DFT results

orthorhombic AuSb (Cmcm, orthorhombic) was studied in PET-OMAD-S (machine-learned potential) (remark: doubtful: it relaxed to a cell whose proportions differ from the given one's by over 8%), where its frequency of the lowest Γ-point optical mode (negative values denote imaginary frequencies) equals 65.55 cm^-1.

rhombohedral Pb₃SiO₆ (R3̄, rhombohedral) was studied in r2SCAN meta-GGA, where its atomic volume equals 12.5 Å³/atom.

Within rVV10, monoclinic MgThI₂Br₄ (C2/m, monoclinic) is found to have an atomic volume of 37.0 Å³/atom.

When CsBr3 (Pnma) is measured, the formation enthalpy is -432.6 kJ/mol (298.15 K, National Bureau of Standards evaluation of measurements). Within DFT (PBEsol), rhombohedral cesium tribromide (R3̄m, rhombohedral) is found to have a ΔEf of -1.14 eV/atom.

Within r2SCAN meta-GGA, MgBe4CdTe6 (P3) is found to have a density of 4.931 g/cm^3, an avg. NN distance rNN of 2.508 Å, an a-axis length of 7.250 Å, a lattice constant c of 6.941 Å, a mean Be–neighbor distance (4 nearest neighbors) of 2.498 Å and a mean Mg–neighbor distance (4 nearest neighbors) of 2.729 Å.

Within HSE06 hybrid DFT, tetragonal Cu₄Si (I4/m, tetragonal) is found to have a DOS within ~0.4 eV of EF of 0.190 states/eV per atom.

monoclinic SrZn₂F₆ (C2/m, monoclinic) (ε_biax = +2.4% in the (001) plane) was studied in DFT (PBEsol) (remark: without LO-TO splitting), where its maximum zone-center phonon frequency (no LO-TO splitting) equals 461 cm^-1.

BeMg3S3Se (R3m) was studied in revM06, where its theoretical VBM–CBM gap equals 5.24 eV.

Within PBE0, trigonal ordered Zn₀.₅Hg₀.₅Se (P3m1, trigonal) is found to have a theoretical VBM–CBM gap of 1.22 eV.

rhombohedral PbCdSe₂ (R3̄m, rhombohedral) was studied in r2SCAN meta-GGA, where its effective mass of electrons equals 0.20 m_e.

Ba2Al3Ag (R-3m) was studied in DFT (PBEsol), where its frequency of the lowest Γ-point optical mode (negative values denote imaginary frequencies) equals 70.27 cm^-1, its phonon-induced electrical resistivity parallel to the basal plane at room temperature equals 43.37 μΩ-cm, its phonon-limited electrical resistivity ρc at room temperature equals 36.60 μΩ-cm, its electron-phonon coupling strength λ equals 0.590 and its electron mean free path at room temperature equals 4.904 nm.

When unstrained InP (zinc blende, F-43m) is measured, the highest zone-centre phonon is 305 cm⁻¹ (single crystal, 300 K, Raman scattering). Within HSE06 hybrid DFT, zinc-blende InP (F-43m) (+5.4% shear strain between [001] and [110]) (remark: without LO-TO splitting) is found to have a maximum zone-center phonon frequency (no LO-TO splitting) of 305 cm^-1.

Within AK13, tetragonal CsCdTlF₄ (I4mm, tetragonal) is found to have an orientationally averaged electronic relative permittivity εr,∞ of 2.438, a direction-averaged n(0) of 1.561 and an optical anisotropy Δn (ne − no) of 0.008.

Within HSE06 hybrid DFT, Ru2Ga3 (I4/mmm) (on the lattice of Ru2Al3) is found to have a theoretical VBM–CBM gap of 0.00 eV.

Within DFT (PBEsol), tetragonal ordered LiIn₀.₅Ga₀.₅O₂ (I4̄, tetragonal) (6 GPa) is found to have a frequency of the lowest Γ-point optical mode (negative values denote imaginary frequencies) of 144.5 cm^-1.

monoclinic Ag₂CdGeSeTe₃ (Cm, monoclinic) (ε_[100] = +1%, uniaxial) was studied in MACE-MPA-0 (machine-learned potential) (remark: without LO-TO splitting), where its maximum zone-center phonon frequency (no LO-TO splitting) equals 199 cm^-1.

Within BEEF-vdW, orthorhombic Cu₃AsS₄ (ε_biax = +1% in the (100) plane) is found to have a DOS within ~0.4 eV of EF of 0.175 states/eV per atom.

Within r2SCAN meta-GGA, trigonal Mg₂Cu₃Sb (P3̄m1, trigonal) is found to have a ρλ along the c-axis of 10.09 10⁻¹⁶ Ω m².

orthorhombic LaZn₂GaAl (Imm2, orthorhombic) was studied in HSE06 hybrid DFT, where its theoretical VBM–CBM gap equals 0.00 eV.

orthorhombic PbZn₄Se₅ (Imm2, orthorhombic) was studied in PET-OMat-S+D3(BJ) (machine-learned potential), where its frequency of the lowest Γ-point optical mode (negative values denote imaginary frequencies) equals 17.07 cm^-1.

GeSi2C2Sn (P3m1) was studied in PET-MAD-S 1.6 (machine-learned potential), where its frequency of the lowest Γ-point optical mode (negative values denote imaginary frequencies) equals 102.7 cm^-1.

Within HSE06 hybrid DFT, tetragonal ScZrRuCo (P4mm, tetragonal) (ε_biax = +2.4% in the (100) plane) is found to have an atomic volume of 16.7 Å³/atom.

tetragonal Ca₃SnSe₄ (P4/mmm, tetragonal) was studied in r2SCAN+D3(BJ), where its atomic volume equals 26.2 Å³/atom.

orthorhombic Sc₂Ni₅RhB₄ (Cmmm, orthorhombic) was studied in HSE06 hybrid DFT (remark: doubtful: the cell and its end members may not have kept one structure), where its E_mix (ref. ScRh₃B₂ and ScNi₃B₂, both P6/mmm) equals -8.818 meV atom⁻¹.

Within PET-OMat-S (machine-learned potential), Ti3Mo3Sb2 (R32) is found to have a B0 of 166 GPa.

Within N12, orthorhombic ordered Ge₁.₅Si₁.₅C (Pmm2, orthorhombic) (4.5 GPa) is found to have a DOS within ~0.2 eV of EF of 0.067 states/eV per atom.

orthorhombic CsRbLi₄BiSb (Pmm2, orthorhombic) (2 GPa) was studied in HSE06 hybrid DFT, where its theoretical VBM–CBM gap equals 1.24 eV.

KCuCl2 (I-42d) (+1.5% biaxial strain in the (001) plane) was studied in r2SCAN meta-GGA, where its frequency of the lowest Γ-point optical mode (negative values denote imaginary frequencies) equals 46.48 cm^-1, its orientationally averaged electronic relative permittivity εr,∞ equals 3.133 and its direction-averaged n(0) equals 1.770.

monoclinic Sr₅MgS₆ (C2/m, monoclinic) (under uniaxial strain of +2.4% in the [010] direction, other dimensions fixed) was studied in HSE06 hybrid DFT, where its theoretical minimum direct band gap equals 3.925 eV, its strain energy Es equals 4.259 meV atom⁻¹ and its uniaxial tensile stress (negative in compression) equals 2.150 GPa.

orthorhombic VRh (Cmmm, orthorhombic) was studied in WC, where its ΔEf equals -0.39 eV/atom.

Within optB86b-vdW, rhombohedral W₄Rh (R3̄m, rhombohedral) is found to have a theoretical VBM–CBM gap of 0.00 eV.

Within r2SCAN50, rhombohedral ordered In₀.₂Ga₀.₈P₀.₆Sb₀.₄ (R3m, rhombohedral) is found to have a theoretical VBM–CBM gap of 2.38 eV.